Computed values

C5H9Al3FN2O12P3 in P-1
functional: DFT-HSE06
computed direct band gap: 5.86 eV
computed Eg (with SOC): 5.85 eV

K3FeIn2O6 in C2/m
functional: DFT-HSE06
computed direct band gap: 3.63 eV

RbAuPSe2S in C2/m
functional: DFT-HSE06
computed direct band gap: 2.04 eV
computed Eg (with SOC): 1.90 eV
computed lowest direct bandgap including spin-orbit interaction: 2.01 eV

Zr2NiPtSn2 in Pm
functional: DFT-HSE06
computed direct band gap: 0.80 eV
computed Eg (with SOC): 0.53 eV
computed lowest direct bandgap including spin-orbit interaction: 0.71 eV

Dy2O2(SO4) in C2/c
functional: DFT-HSE06
remark: 4f levels left out
computed direct band gap: 7.17 eV

C34H28CaN2O8P2 in C2
functional: DFT-HSE06
computed direct band gap: 3.81 eV
computed Eg (with SOC): 3.66 eV

AcAlIO6 in P312
functional: DFT-HSE06
computed direct band gap: 3.57 eV

KNpH2F8 in P-1
functional: DFT-HSE06
computed direct band gap: 3.66 eV

MnIn2SeS3 in P1
functional: DFT-HSE06
computed direct band gap: 2.39 eV

Ca6Sn2NF in Fm-3m
functional: DFT-HSE06
computed direct band gap: 0.61 eV
computed Eg (with SOC): 0.49 eV
computed lowest direct bandgap including spin-orbit interaction: 0.49 eV

LiCd2GaSe4 in I-4
functional: r2SCAN+rVV10
computed direct band gap: 1.78 eV

Cs3SrCd2Br9 in P-3m1
functional: DFT-HSE06
computed direct band gap: 3.40 eV
computed Eg (with SOC): 3.24 eV
computed lowest direct bandgap including spin-orbit interaction: 3.25 eV

Pb2CuO2BrCl in Cm
functional: DFT-HSE06
computed direct band gap: 2.27 eV
computed Eg (with SOC): 2.09 eV

TlLaIn2Cl6 in R3
functional: DFT-HSE06
computed direct band gap: 3.93 eV
computed Eg (with SOC): 3.57 eV
computed lowest direct bandgap including spin-orbit interaction: 3.75 eV

LaRhTiO6 in C2
functional: DFT-HSE06
computed direct band gap: 1.75 eV

LiAgZn2F8 in Cmmm
functional: DFT-r2SCAN
computed direct band gap: 0.21 eV

RbAg2AuS2 in C2/m
functional: DFT-HSE06
computed direct band gap: 2.97 eV
computed Eg (with SOC): 2.28 eV
computed lowest direct bandgap including spin-orbit interaction: 2.86 eV

Rb2Pa(PO4)2 in P-3
functional: DFT-HSE06
computed direct band gap: 3.16 eV

HgCdRe2O8 in C2/m
functional: DFT-HSE06
computed direct band gap: 3.65 eV
computed Eg (with SOC): 3.52 eV
computed lowest direct bandgap including spin-orbit interaction: 3.61 eV

Y3GaO6 in Cmc21
functional: DFT-HSE06
computed direct band gap: 5.57 eV
computed Eg (with SOC): 5.44 eV
expt.: band gap 5.49 eV (powder, UV-visible absorption)

Ag2Rh2TiS6 in C2/m
functional: DFT-HSE06
computed direct band gap: 1.57 eV
computed Eg (with SOC): 1.15 eV

BaCu2SnS4 in C2
functional: DFT-HSE06
computed direct band gap: 2.15 eV
computed Eg (with SOC): 2.12 eV
computed lowest direct bandgap including spin-orbit interaction: 2.14 eV
expt.: BaCu2SnS4 (P31): band gap 2.05 eV; BaCu2SnS4 (trigonal, P31): band gap 1.96 eV

Cs4RbNp3O12 in Immm
functional: DFT-r2SCAN
computed direct band gap: 0.40 eV
computed Eg (with SOC): 0.20 eV

Ba3PuZr2O9 in P-3m1
functional: DFT-HSE06
computed direct band gap: 3.76 eV